Calculated properties

Crystal & Symmetry & Case & Method & Remark & Result & experiment \\
\hline
rubidium potassium cobalt hydride (Rb$_2$KCoH$_6$) & Fm-3m, No. 225 & - & DFT-PBEsol & - & shear modulus (VRH average) 17.24 GPa; aggregate Young's modulus Y (VRH) 42.51 GPa; stiffness matrix element C11 48.99 GPa; stiffness matrix element C12 15.31 GPa; stiffness matrix element C44 17.50 GPa & - \\
1T-cobalt diselenide & - & 2D sheet, 1 layer & DFT-HSE06 & - & theoretical bandgap 0.0 eV & bulk CoSe2 (Pa-3): band gap 0 eV (a metal, no gap) \\
Zr$_6$N$_2$O & Pnnm, No. 58 & - & DFT-PBEsol & - & heat of formation -1.5 eV per atom & - \\
SrRhZn intermetallic & P4/nmm, No. 129 & (100)-oriented surface, 6.7 Å film & DFT-HSE06 & doubtful & workfunction 3.2 eV & - \\
MgGeF4 & P1 & sheet, 2 layers & DFT-HSE06 & - & theoretical bandgap 5.9 eV & - \\
CsK$_3$Na$_4$Se$_2$Te$_2$ & I4mm, No. 107 & - & rev-vdW-DF2 & doubtful & m$_h$* (harmonic average over directions) 1.084 m0 & - \\
niobium cobalt germanide (NbCoGe) & Pnma, No. 62 & (001)-oriented surface, 7.1 Å film & DFT-PBEsol & - & surface energy 2.9 J/m2 & - \\
stibnite antimony(III) sulfide & - & Pd dopant on a Sb site (5-fold site), 1 in 16 & DFT-r2SCAN & - & total magnetization of the cell 1 Bohr magnetons; largest local magnetic moment (spin contribution) 0.342 Bohr magnetons & - \\
rubidium thallium iodide (RbTlI$_2$) & R-3m, No. 166 & (10-10)-oriented surface, 8.7 Å film & DFT-PBEsol & - & surface energy 0.2 J/m2 & - \\
titanium niobium silicide (Ti$_5$Nb$_5$Si$_6$) & Amm2, No. 38 & Ta dopant on a Nb site (next to 6 Nb, 5 Si and 4 Ti), 1 in 10 & DFT-PBEsol & - & average DOS within approximately ±0.4 eV of the Fermi level 0.790 states/eV per atom & - \\
Mg$_2$PtPd$_3$ intermetallic & Cmmm, No. 65 & - & HISS & - & average DOS within approximately ±0.4 eV of the Fermi level 0.275 states/eV per atom & - \\
Ga6Al2N5P3 & Cm & - & DFT-r2SCAN & - & lattice parameter a 12.77 Å; unit-cell edge length b 3.411 Å; lattice constant c 11.79 Å & - \\
cesium rubidium palladium selenide (CsRbPdSe$_2$) & Imm2, No. 44 & (010)-oriented surface, 11.4 Å film & TM & - & electron affinity 3.5 eV & - \\
In$_2$Ga$_6$Se$_7$S & Cm, No. 8 & 2D sheet, 1 layer & HISS & - & IP 6.6 eV & - \\
magnesium cadmium zinc selenide (Mg$_2$CdZnSe$_4$) & P3m1, No. 156 & neutral interstitial O atom, 32-atom cell, from the pure elements & MACE-MPA-0 (machine-learned potential) & doubtful & defect formation energy -0.9 eV & - \\
hafnium zirconium niobium sulfide (HfZrNbS$_6$) & P312, No. 149 & 2D sheet, 4 layers & rVV10 & - & average DOS within approximately ±0.2 eV of the Fermi level 0.521 states/eV per atom & - \\
NaFeO$_6$I (11-20) surface & P312, No. 149 & 5.0 Å film & DFT-HSE06 & - & theoretical bandgap 2.9 eV & - \\
V4AlSe8 & F-43m & (001) surface, 5.0 Å film & DFT-HSE06 & - & magnetic moment per atom 0.5 μB/atom & - \\
LaZr$_2$Ga$_2$ intermetallic & I4/mmm, No. 139 & neutral La interstitial, 25-atom cell, from the pure elements & MACE-MPA-0 (machine-learned potential) & - & defect formation energy 2.0 eV & - \\
YZrZn$_4$ intermetallic & F-43m, No. 216 & neutral Zr vacancy, 24-atom cell & r2SCAN+SOC & - & average DOS within approximately ±0.4 eV of the Fermi level 0.757 states/eV per atom & - \\
NaGeBiTe$_3$ & P3m1, No. 156 & - & MACE-MPA-0 (machine-learned potential) & - & average volume per atom 32 Å³/atom & - \\
magnesium zirconium nitride (MgZr$_3$N) & Pm-3m, No. 221 & As dopant on a N site, 1 in 8 & DFT-HSE06 & - & average DOS within approximately ±0.4 eV of the Fermi level 0.456 states/eV per atom & - \\
In4Ga2Te3Se3 & Cm & - & PET-OMat-S+D3(BJ) (machine-learned potential) & - & average volume per atom 30 Å³/atom & - \\
Ca2Cu3AlGe4 & P-4m2 & - & PBEsol+D3(BJ) & - & heat of formation -0.5 eV per atom & - \\
Lu$_2$Cu$_2$SrPbSe$_6$ & Amm2, No. 38 & - & DFT-PBEsol & doubtful & one-third of the trace of the high-frequency dielectric tensor 10.22; static refractive index n(0) averaged over directions 3.196 & - \\
orthorhombic gadolinium orthoaluminate & - & - & LDA+U & - & largest local magnetic moment (spin contribution) 6.862 Bohr magnetons & ordered moment 6.1 μB (for Gd, below 0.83 of the Néel temperature, neutron diffraction) \\
HfTiCu intermetallic & P4/nmm, No. 129 & (100)-oriented surface, 7.6 Å film & PBEsol+SOC & - & workfunction 3.6 eV & - \\
iridium germanide (IrGe$_4$) & P3$_1$21, No. 152 & Re dopant on a Ge site (site 2 of 3), 1 in 24 & DFT-r2SCAN & - & energy of substitution 2.3 eV & - \\
CdHgTe2 & P21/c & sheet, 2 layers & DFT (LDA) & - & theoretical bandgap 1.0 eV & - \\
orthorhombic sodium fluoborate (100) surface & - & 10.2 Å film & DFT (LDA) & - & IP 9.7 eV & - \\
ordered WS$_{1.5}$Se$_{0.5}$ & P2$_1$/m, No. 11 & 2D sheet, 1 layer & DFT (LDA) & doubtful & IP 6.0 eV & - \\
YCu$_2$Ga$_2$ intermetallic & I4/mmm, No. 139 & neutral Y vacancy, 25-atom cell, from the pure elements & TM & doubtful: it includes the strain energy of another functional's geometry & defect formation energy 4.9 eV & - \\